First-principles data

SnSi3 (space group Fmm2) was studied in PET-MAD-S 1.6 (machine-learned potential), where its volume per atom equals 24.8 Å^3/atom.

Within rigid-ion Morse (force field), Si2GeO6 (space group C222) ((100)-plane biaxial strain: -1.2%) is found to have a volume per atom of 14.7 Å^3/atom.

Within revPBE, CaZrO2F2 (space group R3m) is found to have a volume per atom of 13.1 Å^3/atom.

Within PET-OMat-S (machine-learned potential), CoPd (space group Pmmn) (+0.75% biaxial strain in the (010) plane) is found to have a volume per atom of 13.4 Å^3/atom.

Within PBE, Pd8In3Sn (space group P-6m2) is found to have a volume per atom of 17.2 Å^3/atom.

Within rev-vdW-DF2, SnTe (space group Cmcm) is found to have a volume per atom of 31.8 Å^3/atom. Experimentally, SnTe (Fm-3m) has a volume of 31.55 Å³/atom (diffraction).

Within CHGNet 0.3.0 (machine-learned potential), ordered PtGe0.5Si0.5 (space group P21/m) ((001)-plane biaxial strain: +0.5%) (remark: doubtful: it relaxed to a cell whose proportions differ from the given one's by over 8%) is found to have a volume per atom of 16.7 Å^3/atom.

zinc-blende Si0.5Sn0.5 was studied in SCAN, where its volume per atom equals 27.0 Å^3/atom.

2H-WSe2 was studied in GFN1-xTB (tight binding), where its volume per atom equals 18.9 Å^3/atom. In experiments on WSe2 (P63/mmc), the volume is 20.15 Å³/atom (diffraction).

NbAlAs2 (space group P3m1) (under 12 GPa pressure) was studied in PBE, where its volume per atom equals 18.2 Å^3/atom.

Within PBEsol, YNbO4 (space group P-4m2) is found to have a volume per atom of 11.3 Å^3/atom. Measurements on YNbO4 (C2/c) find a volume of 12.36 Å³/atom (diffraction).

Within r2SCAN, ordered Sn0.25Si0.75O2 (space group P-4m2) is found to have a volume per atom of 19.4 Å^3/atom.